BaNi2GaGe (Pnma) | r2SCAN+rVV10 | calculated VBM–CBM gap: 0.00 eV
Cl6K3N (P3) | r2SCAN meta-GGA | calculated VBM–CBM gap: 2.96 eV
Ac2CuO6Ti (P2_1/c) | r2SCAN+U | calculated VBM–CBM gap: 0.52 eV
SbSe2Tl (P4/mmm) | HSE06 hybrid DFT | calculated VBM–CBM gap: 0.00 eV; vs measured: SbSe2Tl (monoclinic, P21): band gap = 0.82 eV (single crystal)
LiSrH3 (P63/mmc) | GW (G0W0@r2SCAN) | calculated VBM–CBM gap: 4.49 eV
K2LaNpO6 (Fm-3m) | HSE06 hybrid DFT | calculated VBM–CBM gap: 3.16 eV
CsLu5Se8 (Immm) | HSE06 hybrid DFT | calculated VBM–CBM gap: 2.19 eV
ClNiO3Sr2 (P4/nmm) | r2SCAN+rVV10 | calculated VBM–CBM gap: 0.00 eV
FrKAu2Cl6 (P1) | HSEsol | calculated VBM–CBM gap: 2.06 eV
fergusonite yttrium orthotantalate (C2/c) | r2SCANh | calculated VBM–CBM gap: 5.55 eV; vs measured: band gap = 5.0 eV (transmittance)
LiMnNaO2 (P-4m2) | HSE06 hybrid DFT | calculated VBM–CBM gap: 2.10 eV
SbSCl (antimony sulfochloride) (Pmc2_1) | HSE06 hybrid DFT | calculated VBM–CBM gap: 2.30 eV
MgHgF4 (Cmmm) | HSE06 hybrid DFT | calculated VBM–CBM gap: 4.11 eV
NaSe2Tl (I-42d), without spin polarization | DFT (PBE) | calculated VBM–CBM gap: 0.72 eV
zincblende boron monophosphide | HSE06 hybrid DFT | calculated VBM–CBM gap: 1.96 eV; vs measured: band gap = 2.0 eV (zinc blende)
AgP4Br (P21) | r2SCAN meta-GGA | calculated VBM–CBM gap: 0.62 eV
CsH3K2Pd2 (I4/mmm) | HSE06 hybrid DFT | calculated VBM–CBM gap: 1.71 eV
Be2PdS3 (P-4m2) | HSE06 hybrid DFT | calculated VBM–CBM gap: 2.05 eV
CaEu3N2Br2 (Cm) | r2SCAN meta-GGA | calculated VBM–CBM gap: 0.00 eV
ZnAs (zinc monoarsenide) (Pbca) | HSE06 hybrid DFT | calculated VBM–CBM gap: 0.90 eV; vs measured: band gap = 0.9 eV (diffuse reflectance)
K2TiSiO5 (Cmc21) | r2SCAN meta-GGA | calculated VBM–CBM gap: 4.53 eV
Na3PSe4 (sodium tetraselenophosphate) (P-42_1c) | DD-r2SCANH with spin-orbit coupling | calculated VBM–CBM gap: 2.74 eV
BrCl2Hf (Amm2) | HSE06 hybrid DFT | calculated VBM–CBM gap: 0.68 eV
FFe3O4 (Cc) | r2SCAN meta-GGA | calculated VBM–CBM gap: 1.33 eV